First-principles data

At the HSE06 hybrid DFT level, a (110) film of K2SiF6 (about 12 Å thick, with Br for the outermost F) shows a calculated energy gap of 2.8 eV.
At the DFT (PBE) level, a substitutional niobium impurity at the tantalum site in YTaW<sub>4</sub> (F-43m) (1/4 substitution) shows an average DOS within approximately ±0.4 eV of the Fermi level of 0.478 states/eV per atom.
According to MACE-MPA-0+D3(BJ) (machine-learned potential), a neutral chlorine vacancy in Cd<sub>2</sub>PCl (R3m) (28 atoms per supercell, pure elements as reference) has an E<sub>form</sub> of 2.6 eV.
According to DFT (PBEsol), a sheet of MoW3Te8 has an E<sub>form</sub> of -0.1 eV per atom.
According to r2SCAN meta-GGA, Pb substituting for In (site 3 of 3) in In3GaAlP5 (R3m) (11.1% Pb) (remark: doubtful) has a net μ<sub>spin</sub> per cell of 0.111 μ_B and a maximum atom-resolved spin moment of 0.017 μ_B.
At the PET-MAD-S 1.6 (machine-learned potential) level, TaMoCN (P3m1) shows a V/N of 11 Å^3/atom.
At the PBE0@PBE level, a two-dimensional crystal of GaTeCl (Pnnm) (3 layers thick) shows an electron affinity χ of 3.7 eV.
At the TPSS level, a neutral F interstitial in LiIO3 (P3) (30-atom cell) shows a net μ<sub>spin</sub> per cell of 0.998 μ_B and a maximum atom-resolved spin moment of 0.119 μ_B.
At the rev-vdW-DF2 level, the ZrRuN<sub>2</sub>(11-20) surface (R-3m) (d<sub>slab</sub> = 6.6 Å) (remark: doubtful: it includes the strain energy of another functional's geometry) shows an E<sub>surf</sub> of 3.0 J/m².
At the DFT (PBEsol) level, In4GaSb5 (Imm2) shows an E<sub>form</sub> of -0.1 eV per atom.
At the DFT (PBEsol) level, quartz-type GeO<sub>2</sub> shows an E<sub>form</sub> of -1.6 eV per atom. Measurements on it find a formation enthalpy of -550 kJ/mol (298 K, thermochemical tables).
At the rigid-ion Morse (force field) level, the ordered Ba<sub>0.5</sub>Sr<sub>0.5</sub>O(110) surface (P4/mmm) (d<sub>slab</sub> = 8.0 Å) shows an E<sub>surf</sub> of 0.5 J/m².
At the DFT (PBE) level, the 1T-IrTe<sub>2</sub>(11-20) surface (d<sub>slab</sub> = 9.8 Å) shows an average DOS within approximately ±0.2 eV of the Fermi level of 0.519 states/eV per atom.
According to DFT (PBE), the (110) surface plane of purple plague (AuAl<sub>2</sub>) (d<sub>slab</sub> = 6.4 Å) has a workfunction of 4.5 eV.
According to PET-OMat-S+D3(BJ) (machine-learned potential), a two-dimensional crystal of ordered In<sub>0.5</sub>Ga<sub>0.5</sub>Se (P-3m1) (4 layers thick) has a cleavage energy E<sub>cl</sub> of 0.3 J/m².
At the HSE06 hybrid DFT level, the HgCd<sub>2</sub>S<sub>2</sub>Se(11-20) surface (P3m1) (d<sub>slab</sub> = 8.5 Å) shows an IP of 6.3 eV.